{"formula": "β-SnTe", "xc": "DFT-PBEsol", "cell volume per atom [A^3/atom]": 30.8, "observed": "volume = 31.55 Å³/atom (diffraction)"}
{"formula": "anatase HfO₂", "sg": "I4₁/amd", "xc": "DFT-PBEsol", "elastic constant C33 [GPa]": 233.6, "elastic constant C44 [GPa]": 28.00, "transverse wave speed c_T in a polycrystalline solid [km/s]": 2.430, "elastic-constant Debye temperature T_D [K]": 341.0, "observed": "HfO2 (P21/c): Debye temperature = 484 K (polycrystal, from elastic constants, from sonic-resonance elastic moduli)"}
{"formula": "rock-salt MgO", "case": "+2% (111) biaxial strain", "xc": "DFT-PBEsol", "remark": "without LO-TO splitting", "ω_max(Γ) [cm^-1]": 363, "observed": "unstrained MgO (rocksalt, Fm-3m): highest zone-centre phonon = 396 cm⁻¹ (single crystal, 300 K, infrared spectroscopic ellipsometry)"}
{"formula": "zinc-blende InP", "sg": "F-43m", "case": "at 8 GPa", "xc": "DFT-HSE06", "theoretical bandgap energy [eV]": 2.06, "observed": "InP (zincblende, F-43m) at ambient pressure: band gap = 1.34 eV (300 K, direct)"}
{"formula": "zinc-blende AlAs", "sg": "F4̄3m", "case": "uniaxially strained by +1.5% along [111]", "xc": "LAK", "strain energy [meV/atom]": 2.329, "uniaxial stress (+ tensile, − compressive) [GPa]": 2.122}
{"formula": "Heusler TiCu₂In", "xc": "PET-OMAD-S (machine-learned potential)", "remark": "without LO-TO splitting", "ω_max(Γ) [cm^-1]": 214}
{"formula": "anatase TiO₂", "xc": "DFT (LDA)", "cell volume per atom [A^3/atom]": 11.0, "observed": "volume = 12.01 Å³/atom (diffraction)"}
{"formula": "Ti₂InC MAX phase", "xc": "PW91", "remark": "doubtful: it includes the strain energy of another functional's geometry", "formation enthalpy [eV/atom]": -0.73}